MgZr3As [Pm-3m]
functional: MACE-MPA-0 (machine-learned potential)
remark: without LO-TO splitting
highest zone-center phonon frequency: 360 cm⁻¹

AuEuP [I-4m2, tetragonal]
functional: HSE06
calculated band gap: 0.00 eV

alpha-nitrogen [Pa-3, cubic], -2.4% uniaxial strain along [110]
functional: HSE06+D3(BJ)
calculated band gap: 9.35 eV
experimental value: N2 (Pa-3): optical gap = 8.5 eV (film, 6 K, VUV absorption)

Co5NiGe3 [P6_3/mcm, hexagonal]
functional: PBEsol+SOC
calculated band gap: 0.00 eV

boron subarsenide (B6As), +2.25% shear strain between [0001] and [11-20]
functional: PBEsol
remark: without LO-TO splitting
highest zone-center phonon frequency: 1036 cm⁻¹

Al5Pd3 [Pmmm, orthorhombic]
functional: MACE-MPA-0 (machine-learned potential)
volume: 14.6 Å³ per atom

C2H6Hg2O6S2 [C2/c, monoclinic]
functional: MACE-MPA-0+D3(BJ) (machine-learned potential)
remark: without LO-TO splitting
highest zone-center phonon frequency: 3087 cm⁻¹

Ga2Se2Te [I4_1md, tetragonal], +1.5% biaxial strain in the (001) plane
functional: SOGGA
calculated band gap: 1.60 eV

Zn4Ag5W [P4/mmm, tetragonal]
functional: r²SCAN
density: 10.46 g/cm³
mean distance to the nearest neighbour: 2.780 Å
lattice constant a: 2.782 Å
lattice constant c: 20.19 Å
mean distance from the W site to its 12 nearest neighbours: 2.877 Å

SnCaSrP2 [Cmc2_1, orthorhombic], on the lattice of SrCaZnP2
functional: PBEsol
density of states within about 0.2 eV of the Fermi level: 0.168 states/eV per atom

C6H18AlCl3N2 [Pnma, orthorhombic], +2% uniaxial strain along [100]
functional: r2SCAN+D4
mean electron effective mass: 1.13 electron masses

Ni2CoIrSi8 [R-3m, rhombohedral], at 6 GPa
functional: LDA
calculated band gap: 0.00 eV

LaMnSiN [P4/nmm], no spin
functional: HSE06
density of states within about 0.4 eV of the Fermi level: 0.345 states/eV per atom

Al3Ag [P6_3/mmc, hexagonal]
functional: HLE17
density of states within about 0.2 eV of the Fermi level: 0.424 states/eV per atom

FeCeGe2 [Cmcm, orthorhombic], on the lattice of CeFeSi2
functional: PBEsol
density of states within about 0.2 eV of the Fermi level: 1.139 states/eV per atom

InZr3N2 [P6_3/mmc, hexagonal]
functional: LDA (VWN)
density of states within about 0.4 eV of the Fermi level: 0.499 states/eV per atom

NiPt2Ta [I-4m2, tetragonal]
functional: PBEsol
formation energy: -0.62 eV per atom

MoLiPO [Pmma, orthorhombic]
functional: WC
density of states within about 0.2 eV of the Fermi level: 0.633 states/eV per atom

In3Cu2Ti3 [P-62m, hexagonal], +0.8% biaxial strain in the (0001) plane
functional: r²SCAN
density of states within about 0.2 eV of the Fermi level: 0.610 states/eV per atom
spin polarisation near the Fermi level: -59.74 %
largest spin moment on one atom: 0.276 μB

NbTa3Co7Cu [P3m1], +4.5% shear strain between [1-100] and [0001]
functional: MGGAC
net magnetic moment: 0.84 μB per atom

Fe2Co2Ni [R3m]
functional: SevenNet-l3i5 (machine-learned potential)
formation energy: 0.05 eV per atom

Mo2NbS3Se3 [P3m1, trigonal], -0.5% uniaxial strain along [1-100]
functional: r2SCAN+rVV10
calculated band gap: 0.00 eV

AgLiNi4Zr4 [P4/mbm, tetragonal]
functional: r²SCAN
formation energy: -0.32 eV per atom

Pu2O2Te [P-3m1, trigonal]
functional: MACE-MPA-0 (machine-learned potential)
lowest optical phonon at the zone centre (negative if imaginary): 72.68 cm⁻¹

Ag2Se [Cmcm]
functional: r²SCAN
shear modulus (Hill average): 8.66 GPa
Young's modulus (Hill average): 23.53 GPa
Poisson's ratio (Hill average): 0.358
longitudinal speed of sound in a polycrystal: 2.347 km/s
transverse speed of sound in a polycrystal: 1.102 km/s

Ni2PtCo3 [P2/m, monoclinic], +2.25% uniaxial strain along [010], other dimensions held
functional: HSE06
density of states within about 0.2 eV of the Fermi level: 0.294 states/eV per atom
spin polarisation near the Fermi level: -31.31 %
largest spin moment on one atom: 2.253 μB

PtCo4Nb [F-43m, cubic]
functional: r²SCAN
remark: doubtful
lowest optical phonon at the zone centre (negative if imaginary): 87.40 cm⁻¹

Nb10Ta [C2/m, monoclinic], +0.5% biaxial strain in the (001) plane
functional: PET-OMat-S (machine-learned potential)
volume: 18.3 Å³ per atom

PtLaAsO [P4/nmm, tetragonal]
functional: PBEsol
density of states within about 0.2 eV of the Fermi level: 0.410 states/eV per atom

ZnNi9Sb2 [P4/mmm, tetragonal]
functional: r²SCAN
bulk modulus: 188 GPa

tin dioxide [P6_222, hexagonal]
functional: HSE06
calculated smallest direct gap: 3.844 eV
experimental value: SnO2 (rutile, P42/mnm): band gap = 3.6 eV (direct, low temperature)

In6TeSe2S3 [P3m1, trigonal]
functional: MACE-MPA-0+D3(BJ) (machine-learned potential)
lowest optical phonon at the zone centre (negative if imaginary): 12.42 cm⁻¹